Computed values

r2SCAN meta-GGA predicts that NiGa2 (Pmm2) has an atomic volume of 15 A^3/atom.
r²SCAN+rVV10 gives CuSiO3 (Pmma) an atomic volume of 11 A^3/atom. In the lab, CuSiO3 (R-3) shows a volume of 15.50 Å³/atom (diffraction).
r²SCAN+rVV10 predicts that Ni$_5$CuZnGa$_2$As (R3m, #160) has an atomic volume of 12 A^3/atom.
r2SCAN meta-GGA gives CaCoO2 (R-3m) an atomic volume of 11 A^3/atom.
r2SCAN meta-GGA gives Fe2B3 (P63/mmc) an atomic volume of 8 A^3/atom.
r2SCAN meta-GGA gives Ta$_9$V$_2$S$_2$ (I4/mmm, #139) an atomic volume of 17 A^3/atom.
DFT (PBEsol) gives Fe8SnSe18 (C2/c) an atomic volume of 17 A^3/atom.
r2SCAN meta-GGA predicts that Ba$_2$Sc$_2$O$_5$ (P4/mbm, #127) has an atomic volume of 16 A^3/atom.
r2SCAN meta-GGA predicts that BaPb$_6$Cu$_2$S$_8$ (P4$_3$32, #212) has an atomic volume of 26 A^3/atom.
r2SCAN meta-GGA predicts that LaPt$_4$Hg (F$\bar{4}$3m, #216) has an atomic volume of 19 A^3/atom.
r²SCAN+rVV10 predicts that Li2VF6 (Pnma) has an atomic volume of 11 A^3/atom.
r2SCAN meta-GGA gives KIn$_3$Cr$_2$V$_2$Cl$_{12}$ (C2, #5) an atomic volume of 24 A^3/atom.
r2SCAN meta-GGA gives Rh$_2$HfSn (I4/mmm, #139) an atomic volume of 17 A^3/atom.
r²SCAN+rVV10 predicts that Ni$_9$As$_8$ (Fm$\bar{3}$m, #225) has an atomic volume of 16 A^3/atom.
r2SCAN meta-GGA gives SrCaTi2O6 (Pmc21) an atomic volume of 12 A^3/atom.
r²SCAN+rVV10 gives BaPa$_2$Re$_2$N$_8$ (Pmma, #51) an atomic volume of 15 A^3/atom.
r2SCAN meta-GGA gives Zr2ON2 (Fddd) an atomic volume of 14 A^3/atom.
r2SCAN meta-GGA gives C15b LuMgNi$_4$ an atomic volume of 14 A^3/atom.
HSE06 hybrid DFT predicts that Ti$_{16}$Ge$_8$O$_{47}$Se (Pm, #6) has an atomic volume of 20 A^3/atom.
HSE06 hybrid DFT gives Mn3Hf(SeO3)8 (P-1) an atomic volume of 15 A^3/atom.
r²SCAN+rVV10 predicts that Li$_2$BeGeSe$_4$ (Pmn2$_1$, #31) has an atomic volume of 21 A^3/atom.
r2SCAN meta-GGA predicts that Rh2TiIn (P4/mmm) has an atomic volume of 16 A^3/atom.
r2SCAN meta-GGA gives HgIn$_4$Ge$_4$Si$_5$As$_6$ (Cc, #9) an atomic volume of 24 A^3/atom.
rev-vdW-DF2 predicts that SiOSe (Pnma, #62) has an atomic volume of 20 A^3/atom.